First-principles data

1. In3GaSb4 (indium gallium antimonide) (Cm), (010) face, film 4.6 angstroms in thickness: PET-OMat-S (machine-learned potential) E_surf 0.3 J/m2
2. SnO (Pmn21), sheet, 3 layers: rev-vdW-DF2 E_vac − E_CBM 3.4 eV [observed: SnO (P4/nmm): electron affinity 3.8 eV (printed film about 4 nm thick, UPS)]
3. WGeSi (I4mm), (110) face, film 9.2 angstroms in thickness: PW91 work function 4.4 eV
4. body-centered cubic Mo, W at a substitutional site, 1/32 substitution: PET-MAD-S 1.6 (machine-learned potential) substitution energy 0.0 eV
5. MnFeSSe (R3m), (11-20) face, film 3.5 angstroms in thickness: SevenNet-l3i5 (machine-learned potential) E_surf 0.0 J/m2
6. AlN (aluminum nitride), slab model of the (001) surface, about 10 Å thick, with indium in place of the outermost aluminum: DFT (PBEsol) VBM depth below vacuum 2.0 eV
7. LuNbO4 (lutetium niobium oxide) (P2/c): PBE0@PBE calculated electronic band gap 6.1 eV
8. AgBiS2 (silver bismuth sulfide) (R-3m), (11-20) face, film 6.1 angstroms in thickness: PET-OMAD-S+D3(BJ) (machine-learned potential) E_surf 1.1 J/m2
9. Cd5Hg2ZnSe8 (cadmium mercury zinc selenide) (P1): DFT (r2SCAN) unit-cell parameter a 4.297 Å, unit-cell parameter b 8.252 Å, unit-cell edge length c 13.39 Å
10. Na2ReI6 (sodium rhenium iodide) (R-3), two-dimensional crystal, 2 layers thick: PBE0@PBE E_vac − E_CBM 4.1 eV
11. Ga2TeSe (P-6m2), neutral Se interstitial, 32-atom cell: PBE+D3(BJ) largest displacement of a host atom 2.038 Å
12. YAl2In2N5 (yttrium aluminum indium nitride) (R3m), neutral Al antisite on the In site (site 2 of 2), supercell of 40 atoms: DFT (LDA) average outward movement of the atoms coordinating the defect site -0.133 Å, largest displacement of a host atom 0.138 Å
13. NbNiSi (niobium nickel silicide) (F-43m), (110) face, film 9.9 angstroms in thickness: DFT (PBEsol) average DOS within approximately ±0.2 eV of the Fermi level 0.433 states/eV per atom
14. SnGeSi14 (Amm2): DFT (PBE) average bond length from Sn to its 4 closest atoms 2.560 Å
15. TiCs2Cl3Br3 (R3m): DFT (PBEsol) stiffness matrix element C13 6.16 GPa, stiffness matrix element C33 20.83 GPa, stiffness matrix element C44 5.39 GPa
16. c-Si: DFT (PBE) longitudinal wave speed cL in a polycrystal 8.695 km s⁻¹, polycrystalline transverse sound velocity 5.242 km s⁻¹, Debye characteristic temperature from elastic data 631.0 K [observed: longitudinal speed of sound 8433 m/s (diamond structure), transverse speed of sound 5.3 km/s (cubic), Debye temperature 650 K (diamond)]
17. NiAs-type MgTe, (10-10) face, film 14.7 angstroms in thickness: DFT (PBE) VBM depth below vacuum 5.7 eV
18. In2Ge2O7 (Fd-3m): DFT (PBE) volume per atom 11 Å3/atom [observed: In2Ge2O7 (C2/m): volume 12.54 Å³/atom (diffraction)]
19. MgZnCd4Te6 (magnesium zinc cadmium telluride) (Cm): DFT (PBEsol) average bond length from Mg to its 4 closest atoms 2.778 Å, average bond length from Zn to its 4 closest atoms 2.647 Å
20. Ti3CN2 (P-3m1), Se-on-N substitution, 1/8 substitution: DFT (r2SCAN) (remark: doubtful: it includes the strain energy of another functional's geometry) substitution energy 4.7 eV
21. ZrTiSi4 (zirconium titanium silicide) (Pmmn), (010) face, film 3.6 angstroms in thickness: DFT (PBEsol) average DOS within approximately ±0.2 eV of the Fermi level 0.425 states/eV per atom
22. Li2Si (lithium silicide) (R-3m), Ag-on-Li substitution (13-fold site), doped with 25% silver: revPBE+D3(BJ) average DOS within approximately ±0.4 eV of the Fermi level 0.191 states/eV per atom
23. In2SeS (Pmn2_1), (100) face, film 4.0 angstroms in thickness: DFT (PBEsol) average nearest-neighbor distance ⟨dNN⟩ 2.584 Å, film thickness measured between the outermost atomic centers 3.227 Å, shortest interatomic distance 2.513 Å
24. InGa2Al2As5 (indium gallium aluminum arsenide) (Cm), Zn-on-Ga substitution (site 1 of 2), 1/6 substitution: r2SCAN+D3(BJ) (remark: doubtful: it includes the strain energy of another functional's geometry) substitution energy 0.7 eV